Calculated properties

C$_{8}$H$_{7}$NO$_{2}$ [P2$_{1}$]; r²SCAN+D3(BJ); volume 9.4 Å³ per atom; vs expt.: volume = 9.86 Å³/atom (110 K, diffraction)
AuAg2Bi4 [C2/m]; PET-OMAD-S (machine-learned potential) (remark: without LO-TO splitting); highest zone-center phonon 122 cm⁻¹
FeS2I [C2/m]; HSE06; largest spin moment on one atom 1.132 μB
VNiBi [P6$_{3}$/mmc]; r2SCAN (remark: not the ground state; doubtful); elastic Debye temperature 221.8 K
Ti$_{7}$Sb [I4/mmm]; r2SCAN; calculated band gap 0.00 eV
Au$_{3}$Ga$_{2}$ [P-3m1]; PBEsol; density of states within about 0.2 eV of the Fermi level 0.296 states/eV per atom
BeCu$_{2}$F$_{4}$ [I-42m]; PET-MAD-S 1.6 (machine-learned potential); volume 10.7 Å³ per atom
AuPbTeF [P4/nmm]; r2SCAN; hole mass (harmonic mean over directions) 0.614 m_e; shear modulus (Hill average) 20.42 GPa; Young's modulus (Hill average) 55.21 GPa; elastic constant C11 101.7 GPa; elastic constant C12 43.98 GPa
CuAgIrBr$_{6}$ [R3], (0001) biaxial strain, ε = +1.2%; rVV10 (remark: doubtful: the smearing may have much effect on the result); spin polarisation near the Fermi level -38.25 %; largest spin moment on one atom 0.291 μB
Ag$_{12}$In$_{3}$Au [Im-3m]; TM (remark: doubtful: it includes the strain energy of another functional's geometry); formation energy -0.06 eV per atom
Li3NbS2Se2 [Cc], Cc order with 67% unlike pairs; PBE0 (remark: doubtful: it includes the strain energy of another functional's geometry); energy relative to the Cmm2 order 0.967 meV/atom
CrIr$_{5}$ [Cmmm], parallel spins; r2SCAN; magnetic moment 0.13 μB per atom
Mg3HfTi2Ag6 [Cmmm]; r2SCAN; lattice constant a 4.348 Å; lattice constant b 13.02 Å; lattice constant c 7.621 Å; density 7.653 g/cm³; mean distance to the nearest neighbour 2.866 Å; shortest distance from Mg to its first shell of neighbours 2.859 Å
Pt$_{3}$AgNi$_{4}$ [P2/m]; r2SCAN; density of states within about 0.2 eV of the Fermi level 0.625 states/eV per atom; spin polarisation near the Fermi level -44.45 %; largest spin moment on one atom 0.916 μB
Sc$_{6}$Bi$_{2}$SbS$_{3}$ [C2/m], fixed Sc$_{6}$Bi$_{2}$SbSe$_{3}$ cell; r2SCAN; calculated band gap 0.00 eV
ordered Hf$_{0.5}$Ti$_{0.5}$Se$_{2}$ [C2/m]; r²SCAN+D3(BJ); volume 23.5 Å³ per atom
ordered In$_{0.8}$Ga$_{0.2}$N [I-4]; r2SCAN; volume 14.7 Å³ per atom
Zr$_{2}$Ti$_{2}$Ge$_{3}$ [C2/m]; PET-OMat-S (machine-learned potential); volume 20.3 Å³ per atom
Ti$_{3}$V$_{2}$N$_{4}$ [C2/m], external pressure of 12 GPa; PBEsol; density of states within about 0.2 eV of the Fermi level 0.272 states/eV per atom
K3SbO4 [P-43n]; MACE-MPA-0 (machine-learned potential); volume 21.7 Å³ per atom
CoPtCu3Al3 [P4mm], on the lattice of CoPtNi3Al3; MS2; magnetic moment 0.08 μB per atom
VGe2 [I4/mmm]; LDA; density of states within about 0.2 eV of the Fermi level 0.415 states/eV per atom; mean Fermi velocity 4.922 10⁵ m/s
CsBiS$_{2}$ [R3m]; GW (G0W0@r²SCAN); calculated smallest direct gap 2.412 eV; vs expt.: CsBiS2 (β, CsSbS2 type, P21/c): band gap = 1.43 eV
Cr4CoRh [F-43m]; HSE06; density of states within about 0.2 eV of the Fermi level 0.389 states/eV per atom